formula & space group & system & theory & remark & result & observed \\
\hline
Ga3AlP2As2 & R3m & - & hybrid DFT (HSE06) & - & calculated E_g (direct) 1.995 eV & - \\
cubic MgTiRhTl & F-43m, cubic & - & DFT (PBEsol) & - & calculated VBM–CBM gap 0.51 eV & - \\
orthorhombic LaScIn2N4 & Cmmm, orthorhombic & - & rMS-RPBEl & - & average volume per atom 14.0 Å³/atom & - \\
trigonal HfNbSnC & P-3m1, trigonal & - & hybrid DFT (HSE06) & - & average volume per atom 16.5 Å³/atom & - \\
monoclinic YInSi2O7 & C2, monoclinic & - & DFT (r2SCAN) & - & average volume per atom 12.5 Å³/atom & - \\
La2Pt2SbP & P3m1 & - & PET-OMat-S (machine-learned potential) & without LO-TO splitting & highest optical phonon frequency at Γ 203 1/cm & - \\
rhombohedral ordered Sn0.75Ge0.25O2 & R-3, rhombohedral & - & DFT (PBEsol) & - & frequency of the lowest Γ-point optical mode (negative values denote imaginary frequencies) 84.52 1/cm; mean κ_lat (T = 300 K) 9.404 W/(m·K); lattice thermal conductivity perpendicular to the c axis at 300 K 9.395 W/(m·K); lattice thermal conductivity κ_L along c at 300 K 9.423 W/(m·K); lattice thermal conductivity (κ_xx + κ_yy + κ_zz)/3 at 300 K with one isotope per element 9.609 W/(m·K) & - \\
monoclinic Rb2KCu3Cl6 & C2/m, monoclinic & - & DFT (PBEsol) & - & transverse wave speed c_T in a polycrystalline solid 0.763 km/s; elastic-constant Debye temperature T_D 76.87 K & - \\
tetragonal BePbZn2S4 & I-42m, tetragonal & lattice fixed to that of BeHgZn2S4 & PET-OMat-S (machine-learned potential) & without LO-TO splitting & highest optical phonon frequency at Γ 556 1/cm & - \\
tetragonal ordered Ge0.2Si0.8 & I-4m2, tetragonal & - & DFT (PBEsol) & - & frequency of the lowest Γ-point optical mode (negative values denote imaginary frequencies) 81.89 1/cm & - \\
tetragonal Cs2CdCl2Br2 & I4/mmm, tetragonal & - & r2SCAN+D3(BJ)-ATM & - & CBM effective mass 0.47 m_e & - \\
tetragonal BaSr2Ga & P4mm, tetragonal & - & DFT (r2SCAN) & - & average volume per atom 44.3 Å³/atom & - \\
monoclinic Pb4Se2STe & Pm, monoclinic & - & DFT (PBEsol) & without LO-TO splitting & highest optical phonon frequency at Γ 169 1/cm & - \\
rhombohedral RbKBaSrI6 & R3, rhombohedral & - & DFT (PBEsol) & - & calculated VBM–CBM gap 4.03 eV & - \\
monoclinic Ca2InSbO6 & C2/m, monoclinic & - & r2SCAN+D3(BJ)-ATM & - & CBM effective mass 0.38 m_e & - \\
tetragonal ScInBiO2 & I4mm, tetragonal & - & DFT (PBEsol) & - & formation enthalpy -1.73 eV atom⁻¹ & - \\
trigonal HfSSe & P3m1, trigonal & - & PBEsol0 & - & calculated VBM–CBM gap 1.69 eV & - \\
monoclinic KLiCdO2 & C2/m, monoclinic & - & DFT (PBEsol) & without LO-TO splitting & highest optical phonon frequency at Γ 508 1/cm & - \\
Mg2Si2PSb3 & C2 & - & r2SCAN+rVV10 & - & average volume per atom 27.3 Å³/atom & - \\
monoclinic CrRh2 & C2/m, monoclinic & - & MACE-MPA-0 (machine-learned potential) & - & average volume per atom 13.5 Å³/atom & - \\
Ni5GeAl & P4/mmm & - & DFT (PBEsol) & - & average volume per atom 11.9 Å³/atom & - \\
zinc-blende cadmium telluride & - & - & PET-OMat-S (machine-learned potential) & - & mean κ_lat (T = 300 K) 5.824 W/(m·K); lattice thermal conductivity (κ_xx + κ_yy + κ_zz)/3 at 300 K with one isotope per element 5.929 W/(m·K) & thermal conductivity = 7.5 W/(m K) (300 K) \\
bcc vanadium & - & - & rSCAN & - & density of states within about 0.4 eV of the Fermi energy 1.615 states/eV per atom & - \\
orthorhombic Cs3TaS2Se2 & Fmm2, orthorhombic & biaxial ε_∥ = -1%, (001) plane & DFT (r2SCAN) & - & average volume per atom 38.9 Å³/atom & - \\